PBE+D3(BJ) predicts that defect chalcopyrite cadmium indium telluride (I$\bar{4}$) has a calculated minimum vertical band gap of 0.942 eV. In experiments on it, the smallest direct gap is 1.25 eV. MS2 gives the Pb-Al compound PbAl$_{2}$ (Immm) a near-Fermi-level density of states (DOS, window half-width ≈ 0.2 eV) of 0.474 states/eV per atom and an average band velocity magnitude at E$_{F}$ of 12.38 10⁵ m/s. LDA predicts that lithium zinc nitride (P$\bar{4}$3m) (remark: doubtful) has an average ε$_{∞}$ of 6.577. PET-OMat-S (machine-learned potential) gives Ni$_{2}$GeSi (Pm) a cell volume per atom of 12.4 Å³/atom. PBEsol gives Sr2HfZrO6 (P4/mmm) (at 10 GPa) a cell volume per atom of 13.2 Å³/atom. PW91 gives HfTiO4 (P-4m2) (remark: doubtful: it includes the strain energy of another functional's geometry) an E$_{f}$ of -3.26 eV/atom. In experiments on HfTiO4 (orthorhombic alpha-PbO2 type, disordered, Pbcn), the formation enthalpy is -2034 kJ/mol, or -3.513 eV/atom (powder, 298 K, oxide-melt solution calorimetry with tabulated oxide enthalpies). PET-OMat-S (machine-learned potential) predicts that the Ba-Pd-Bi compound BaPd$_{2}$Bi$_{2}$ (P4/mmm) has a cell volume per atom of 28.0 Å³/atom. PBE+D3(BJ) gives In4TeSe2S (P3m1) an E$_{f}$ of -0.43 eV/atom. PBEsol gives zinc-blende ZnSe (F-43m) (remark: doubtful) a total (electronic + ionic) dielectric constant of 10.3. As measured, it has a static permittivity of 9.2 (300 K). MACE-MPA-0 (machine-learned potential) gives MgLaYO4 (I4mm) an E$_{f}$ of -3.26 eV/atom. LDA predicts that LiBeAs (P4/nmm) (+1% uniaxial strain along [100]) has a harmonic mean of the directional hole effective masses of 0.286 m0, a strain energy per atom of 0.639 meV per atom and a uniaxial stress (tension positive) of 1.571 GPa. LDA predicts that HfTiSe$_{2}$Te$_{2}$ (P3m1) (-1.5% biaxial strain in (0001), no Poisson relaxation) has a calculated VBM–CBM gap of 0.00 eV. MACE-MPA-0 (machine-learned potential) gives the Lu-In compound LuIn$_{3}$ (Pm$\bar{3}$m) a lowest optical phonon frequency at Γ (imaginary shown as negative) of 82.52 cm^-1. PBEsol gives Ag5Zn8 (I-43m) (-3% uniaxial strain along [111]) a uniaxial stress (tension positive) of -3.785 GPa. PBE gives Li$_{3}$Al$_{2}$Sb$_{2}$ (lithium aluminum antimonide) (C2/m) a near-Fermi-level density of states (DOS, window half-width ≈ 0.2 eV) of 0.264 states/eV per atom. PBE gives KPbCO$_{3}$F (P$\bar{6}$m2) a cell volume per atom of 17.3 Å³/atom. PBE gives LaGdCuO$_{4}$ (lanthanum gadolinium copper oxide) (I4mm) (biaxially strained by +1.5% in the (001) plane) an out-of-plane strain ε$_{⊥}$ for the (001) orientation of -0.796 %. r2SCAN+D3(BJ)+SOC gives ScBAs$_{2}$ (Cm) (remark: doubtful: it includes the strain energy of another functional's geometry) an E$_{f}$ of -0.52 eV/atom. PBE+D3(BJ) gives WMo$_{3}$Se$_{8}$ (tungsten molybdenum selenide) (P$\bar{6}$m2) (uniaxial [1$\bar{1}$00] strain of -1%) a cell volume per atom of 19.6 Å³/atom. MACE-MPA-0 (machine-learned potential) gives the Co-Ag-Ga compound Co$_{3}$Ag$_{3}$Ga$_{2}$ (Pmmm) a lowest optical phonon frequency at Γ (imaginary shown as negative) of 60.16 cm^-1. PET-MAD-S 1.6 (machine-learned potential) gives BePb$_{4}$SSe$_{4}$ (I4mm) (remark: without LO-TO splitting) a highest Γ-point phonon frequency of 615 cm^-1. r2SCAN gives half-Heusler LiAlGe a lowest optical phonon frequency at Γ (imaginary shown as negative) of 297.8 cm^-1. SevenNet-l3i5 (machine-learned potential) gives MgZnO2 (P3m1) (remark: without LO-TO splitting) a highest Γ-point phonon frequency of 509 cm^-1. HSE06@PBE predicts that MgCdSe$_{2}$ (magnesium cadmium selenide) (R3m) has a calculated VBM–CBM gap of 2.18 eV.